{"compound": "GaAlI4 (gallium aluminum iodide)", "space_group": "I41/a", "method": "HSE06", "volume [Å3/atom]": 53.0}
{"compound": "Sr2TiSiO6", "space_group": "P-1", "method": "r2SCAN", "volume [Å3/atom]": 14.4}
{"compound": "SrZr2NbN5 (strontium zirconium niobium nitride)", "space_group": "Pbca", "method": "r2SCAN", "volume [Å3/atom]": 13.2}
{"compound": "LiCaCuGeSe4", "space_group": "I-4", "method": "r2SCAN", "volume [Å3/atom]": 23.4}
{"compound": "Li2Co(PO4)F", "space_group": "Pnma", "method": "r2SCAN+U", "volume [Å3/atom]": 10.0, "experiment": "volume 10.08 Å³/atom (293 K, diffraction)"}
{"compound": "CeTiGe2 (cerium titanium germanide)", "space_group": "P21/m", "method": "r2SCAN", "volume [Å3/atom]": 21.1}
{"compound": "Ba2GeSiP4", "space_group": "P41212", "method": "r2SCAN", "volume [Å3/atom]": 25.5}
{"compound": "Nb2Se5 (niobium selenide)", "space_group": "P21/m", "method": "r2SCAN+rVV10", "volume [Å3/atom]": 22.4}
{"compound": "Mn3B (manganese boride)", "space_group": "P42/n", "method": "r2SCAN", "volume [Å3/atom]": 10.3}
{"compound": "TiTaCr", "space_group": "P3m1", "method": "r2SCAN", "volume [Å3/atom]": 16.1}
{"compound": "AlAsO4", "space_group": "I-4", "method": "r2SCAN+rVV10", "volume [Å3/atom]": 15.7, "experiment": "volume 13.29 Å³/atom (diffraction)"}
{"compound": "PbYO (lead yttrium oxide)", "space_group": "R-3m", "system": "nonmagnetic calculation", "method": "r2SCAN+rVV10", "volume [Å3/atom]": 21.7}
{"compound": "Sr3CoNbN4 (strontium cobalt niobium nitride)", "space_group": "Pnna", "method": "r2SCAN", "volume [Å3/atom]": 16.6}
{"compound": "AgZrO3 (silver zirconium oxide)", "space_group": "I4/mmm", "method": "r2SCAN", "volume [Å3/atom]": 12.2}
{"compound": "Gd2RuO5", "space_group": "Pnma", "method": "r2SCAN", "volume [Å3/atom]": 14.1}
{"compound": "ScGeO2(BO3)", "space_group": "P21/c", "method": "r2SCAN", "volume [Å3/atom]": 9.7}
{"compound": "InSi", "space_group": "Cccm", "method": "r2SCAN", "volume [Å3/atom]": 23.6}
{"compound": "AuTaSe (gold tantalum selenide)", "space_group": "Pnma", "method": "r2SCAN+rVV10", "volume [Å3/atom]": 21.4}
{"compound": "TlAgHg2Si2O2F12", "space_group": "P1", "method": "HSEsol", "volume [Å3/atom]": 12.0}
{"compound": "Hf5Au6In7 intermetallic", "space_group": "P3m1", "method": "r2SCAN", "volume [Å3/atom]": 22.4}
{"compound": "RuV2O7", "space_group": "Pnna", "method": "r2SCAN+rVV10", "volume [Å3/atom]": 10.2}
{"compound": "TiSeF8", "space_group": "P21", "method": "r2SCAN+rVV10", "volume [Å3/atom]": 14.1}
{"compound": "BiMoO3 (bismuth molybdenum oxide)", "space_group": "P-1", "method": "r2SCAN+rVV10", "volume [Å3/atom]": 15.0}
{"compound": "Ti2AuIn intermetallic", "space_group": "I4/mmm", "method": "PBEsol", "volume [Å3/atom]": 17.3}
{"compound": "SnMo2O8", "space_group": "C2/m", "system": "no spin", "method": "r2SCAN+U", "volume [Å3/atom]": 15.8}
{"compound": "Be3N2 (beryllium nitride)", "space_group": "Pn-3m", "method": "r2SCAN", "volume [Å3/atom]": 6.7, "experiment": "Be3N2 (Ia-3): volume 6.75 Å³/atom (diffraction)"}
{"compound": "Mg2SnPBr3", "space_group": "P4/nmm", "method": "r2SCAN+rVV10", "volume [Å3/atom]": 27.4}
{"compound": "HfTi2Cr3Ge3 (hafnium titanium chromium germanide)", "space_group": "Amm2", "method": "r2SCAN", "volume [Å3/atom]": 15.6}
{"compound": "SiTeO5", "space_group": "C2/c", "method": "r2SCAN+rVV10", "volume [Å3/atom]": 12.3}
{"compound": "Sn4Si (tin silicide)", "space_group": "P-3", "method": "r2SCAN", "volume [Å3/atom]": 31.9}
{"compound": "Ca3RuInP4 (calcium ruthenium indium phosphide)", "space_group": "Cmc21", "method": "r2SCAN", "volume [Å3/atom]": 22.4}
{"compound": "FeCoSi (iron cobalt silicide)", "space_group": "Pnma", "method": "r2SCAN", "volume [Å3/atom]": 11.1}